Computed values

Calculations on a freestanding sheet of USb2O6 (C2/m, #12) (thickness 1 layer) with r²SCAN+D3(BJ) yield a calculated smallest direct gap of 2.465 eV. With DFT-HSE06, we obtain for SnN2 (001) (Pa-3, #205) (film 12.7 angstroms in thickness) a calculated smallest direct gap of 1.641 eV. Calculations on Bi5SbS4Te5 (Cm, #8) with SG4 yield a calculated smallest direct gap of 0.760 eV. With vdW-DF, we obtain for a freestanding sheet of AsP (C2/m, #12) (thickness 1 layer) a calculated smallest direct gap of 2.052 eV. In the lab, bulk AsP (alloy, Cmce) shows a band gap of 0.23 eV (FTIR absorption). Calculations on CdSiN2 (110) (I-42d, #122) (film 10.1 angstroms in thickness) with HISS+SOC yield a calculated smallest direct gap of 3.434 eV. Calculations on a freestanding sheet of BiTe2 (C2/m, #12) (2-layer-thick film) with rVV10 yield a calculated smallest direct gap of 0.718 eV. Calculations on B4PAs2Sb (010) (Cm, #8) (film 8.5 angstroms in thickness) with HISS+SOC yield a calculated smallest direct gap of 1.796 eV. With WC, we obtain for In2AlAs3 (C222_1, #20) a calculated smallest direct gap of 0.432 eV. With DFT-HSE06, we obtain for the (11-20) surface of InAl3As2Sb2 (P3m1) (4.2 Å film) a calculated smallest direct gap of 2.355 eV. With HSE06+D3, we obtain for a freestanding sheet of WMoS2Te2 (P2/m, #10) (3-layer-thick film) a calculated smallest direct gap of 1.782 eV. Calculations on a freestanding sheet of Sb2SSeI2 (Pm, #6) (3-layer-thick film) with HISS+SOC yield a calculated smallest direct gap of 1.627 eV and a hole mass (harmonic mean over directions) of 0.974 m_e. With DFT-HSE06, we obtain for Ca2MgAsSb (100) (Cmc2_1, #36) (film 6.6 angstroms in thickness) a calculated smallest direct gap of 0.780 eV. With DFT-HSE06, we obtain for a thin film exposing the (010) face of Cd2HgTe3 (~14 Å thick ({110} of the parent cubic lattice), outermost Te replaced by Se) a calculated smallest direct gap of 1.436 eV. With HISS, we obtain for Na2TiTeO6 (11-20) (R-3, #148) (film 5.4 angstroms in thickness) a calculated smallest direct gap of 5.110 eV. With DFT-HSE06, we obtain for Tl4ZrSe4 (C2/m, #12) a calculated smallest direct gap of 1.459 eV. Calculations on a thin film exposing the (10-10) face of AlSiO3 (thickness t ≈ 8 Å (ordered-cell indices), Se substitution at the outermost O sites) with mBEEF yield a calculated smallest direct gap of 3.207 eV. With HISS, we obtain for Hg3STe2 (010) (Cmc2_1, #36) (film 3.8 angstroms in thickness) a calculated smallest direct gap of 1.923 eV. Calculations on CuAsO4 (110) (I4_1md, #109) (film 4.5 angstroms in thickness) with DFT-HSE06 yield a calculated smallest direct gap of 2.352 eV. With DFT-HSE06, we obtain for a thin film exposing the (100) face of Y2Ge3N4O3 (thickness t ≈ 8 Å (ordered-cell indices), As substitution at the outermost N sites) a calculated smallest direct gap of 1.119 eV. Calculations on Li2BaCaP2 (P-3m1, #164) with DFT-PBEsol yield a calculated smallest direct gap of 0.914 eV. With DFT (LDA), we obtain for a thin film exposing the (11-20) face of MgCd2HgTe4 (thickness ~9 Å, Se replacing the outermost Te atoms) a calculated smallest direct gap of 1.006 eV. With HSE12s+SOC, we obtain for LuCuO3 (Pnma) a calculated smallest direct gap of 2.171 eV. With DFT-r2SCAN, we obtain for the (010) surface of Ba2GeO2S2 (P21/m) (9.2 Å film) a calculated smallest direct gap of 3.548 eV. Calculations on ordered LaP0.5As0.5 (11-20) (R-3m, #166) (film 4.3 angstroms in thickness) with HSEsol yield a calculated smallest direct gap of 1.589 eV.